First-principles data

Q: What does r²SCAN give for PbTi4O9 (space group No. 5)?
A: The volumetric mass density is 4.687 g/cm3, the mean nearest-neighbor separation is 1.869 Å, the lattice parameter along the a axis is 7.592 Å, the unit cell dimension b is 11.32 Å, the c lattice constant is 4.997 Å and the conventional-cell β is 116.5 °.

Q: What does r²SCAN give for Ir4Hg3Si (space group No. 139)?
A: The volumetric mass density is 18.07 g/cm3, the mean nearest-neighbor separation is 2.704 Å, the lattice parameter along the a axis is 4.272 Å, the c lattice constant is 14.09 Å and the mean radius of the first coordination shell around the mercury site is 2.941 Å.

Task: estimate the r²SCAN result for Fe9Co2Mn (space group No. 123).
Answer: volumetric mass density 7.928 g/cm3, mean nearest-neighbor separation 2.461 Å, lattice parameter along the a axis 4.038 Å, c lattice constant 8.675 Å and mean Mn-site bond distance (CN = 8) 2.539 Å

Q: What does r²SCAN give for Pt2B (space group P4/mmm)?
A: The volumetric mass density is 17.13 g/cm3, the mean nearest-neighbor separation is 2.328 Å, the lattice parameter along the a axis is 3.799 Å, the c lattice constant is 2.692 Å and the mean Pt-site bond distance (CN = 15) is 2.963 Å.

Q: What does r²SCAN+D3(BJ) give for C3H9ISn (space group P21/m) (at 4.5 GPa)?
A: The volumetric mass density is 3.404 g/cm3, the mean nearest-neighbor separation is 1.280 Å and the volumetric strain is -25.13 %.

Q: What does PBEsol give for Li8Pb (space group No. 139)?
A: The volumetric mass density is 2.486 g/cm3, the mean nearest-neighbor separation is 2.809 Å, the lattice parameter along the a axis is 8.707 Å, the c lattice constant is 4.629 Å and the mean Pb-site bond distance (CN = 12) is 2.967 Å.

Q: What does PBEsol give for TiCo2PdSi4 (space group No. 6)?
A: The volumetric mass density is 6.197 g/cm3, the mean nearest-neighbor separation is 2.326 Å, the lattice parameter along the a axis is 5.901 Å, the unit cell dimension b is 2.873 Å, the c lattice constant is 6.225 Å and the conventional-cell β is 102.5 °.

Task: estimate the PBEsol result for YCoAl2 (space group No. 63).
Answer: volumetric mass density 4.878 g/cm3, mean nearest-neighbor separation 2.522 Å, lattice parameter along the a axis 4.005 Å, c lattice constant 6.975 Å and mean Y-site bond distance (CN = 13) 3.087 Å

Q: What does r²SCAN give for stannite-type Cu2CdSnSe4?
A: The volumetric mass density is 5.691 g/cm3, the mean nearest-neighbor separation is 2.473 Å, the lattice parameter along the a axis is 5.856 Å, the c lattice constant is 11.47 Å and the mean Sn-site bond distance (CN = 4) is 2.584 Å.
As measured, it has a density of 5.76 g/cm³ (tetragonal, experimental) and a = 5.831, c = 11.394 Å (stannite, 300 K).

Task: estimate the PBEsol result for Gd2CN2O2 (space group No. 164).
Answer: volumetric mass density 6.436 g/cm3, mean nearest-neighbor separation 1.818 Å, lattice parameter along the a axis 3.755 Å, c lattice constant 8.168 Å and mean Gd-site bond distance (CN = 7) 2.398 Å
Experimentally, Gd2CN2O2 (P-3m1) has a = 3.781 Å (powder X-ray diffraction).

Q: What does rev-vdW-DF2 give for AlB3N3P (space group Imm2)?
A: The volumetric mass density is 1.826 g/cm3, the mean nearest-neighbor separation is 1.562 Å, the lattice parameter along the a axis is 2.530 Å, the unit cell dimension b is 7.354 Å, the c lattice constant is 12.94 Å and the mean radius of the first coordination shell around the aluminum site is 1.860 Å.

Q: What does HSE06+D3 give for ordered TiBr2.5I0.5 (space group No. 38)?
A: The volumetric mass density is 4.108 g/cm3, the mean nearest-neighbor separation is 2.568 Å, the lattice parameter along the a axis is 6.036 Å, the unit cell dimension b is 11.77 Å, the c lattice constant is 7.079 Å and the mean I-site bond distance (CN = 2) is 2.812 Å.

Task: estimate the r²SCAN result for KPtAu3C6N6 (space group No. 149).
Answer: volumetric mass density 5.241 g/cm3, mean nearest-neighbor separation 1.468 Å, lattice parameter along the a axis 6.712 Å and mean Pt-site bond distance (CN = 6) 2.168 Å

Task: estimate the HSE06 result for Li5PTe (space group No. 123).
Answer: volumetric mass density 2.714 g/cm3, mean nearest-neighbor separation 2.663 Å, lattice parameter along the a axis 4.279 Å, c lattice constant 6.457 Å and mean Te-site bond distance (CN = 8) 2.705 Å

Task: estimate the r²SCAN result for TaAsS (space group No. 129).
Answer: volumetric mass density 9.224 g/cm3, mean nearest-neighbor separation 2.618 Å, lattice parameter along the a axis 3.811 Å, c lattice constant 7.139 Å and mean S-site bond distance (CN = 5) 2.776 Å

Task: estimate the r²SCAN result for CaScAu (space group No. 189).
Answer: volumetric mass density 6.376 g/cm3, mean nearest-neighbor separation 2.905 Å, lattice parameter along the a axis 7.436 Å, c lattice constant 4.601 Å and mean Ca-site bond distance (CN = 12) 3.262 Å

Task: estimate the PBEsol result for W8Zn (space group No. 139).
Answer: volumetric mass density 18.25 g/cm3, mean nearest-neighbor separation 2.702 Å, lattice parameter along the a axis 9.438 Å, c lattice constant 3.137 Å and mean W-site bond distance (CN = 14) 2.902 Å

Q: What does HSE06 give for Cs3TaS4 (space group No. 121)?
A: The volumetric mass density is 3.219 g/cm3, the mean nearest-neighbor separation is 2.720 Å, the lattice parameter along the a axis is 7.340 Å, the c lattice constant is 13.55 Å and the mean radius of the first coordination shell around the sulfur site is 2.275 Å.

Q: What does HSE06 give for Tl2MnGeTe4 (space group No. 121)?
A: The volumetric mass density is 6.724 g/cm3, the mean nearest-neighbor separation is 2.856 Å, the lattice parameter along the a axis is 8.576 Å, the c lattice constant is 7.029 Å and the mean Ge-site bond distance (CN = 4) is 2.607 Å.
Experimentally, Tl2MnGeTe4 (I-42m) has a = 8.399, c = 6.963 Å (175 K, diffraction).

Q: What does r²SCAN give for Sr2Ti2P2OF2 (space group No. 139)?
A: The volumetric mass density is 4.183 g/cm3, the mean nearest-neighbor separation is 2.347 Å, the lattice parameter along the a axis is 4.006 Å, the c lattice constant is 19.14 Å and the mean P-site bond distance (CN = 4) is 2.624 Å.

Q: What does r²SCAN give for ordered In0.6Al0.4Sb0.6As0.4 (space group No. 8)?
A: The volumetric mass density is 5.085 g/cm3, the mean nearest-neighbor separation is 2.589 Å, the lattice parameter along the a axis is 14.57 Å, the unit cell dimension b is 4.391 Å, the c lattice constant is 10.70 Å and the conventional-cell β is 119.4 °.

Task: estimate the rev-vdW-DF2 result for Sn4ZrS10 (space group No. 164).
Answer: volumetric mass density 4.292 g/cm3, mean nearest-neighbor separation 2.588 Å, lattice parameter along the a axis 3.680 Å, c lattice constant 29.25 Å and mean Sn-site bond distance (CN = 6) 2.592 Å

Q: What does PBEsol give for TbPt4Au (space group No. 216)?
A: The volumetric mass density is 18.22 g/cm3, the mean nearest-neighbor separation is 2.781 Å, the lattice parameter along the a axis is 7.455 Å and the mean Pt-site bond distance (CN = 6) is 2.636 Å.

Task: estimate the r²SCAN result for Mg2Hf7O16 (space group R-3).
Answer: volumetric mass density 8.845 g/cm3, mean nearest-neighbor separation 2.038 Å, lattice parameter along the a axis 6.273 Å, c lattice constant 25.68 Å and mean Mg-site bond distance (CN = 8) 2.459 Å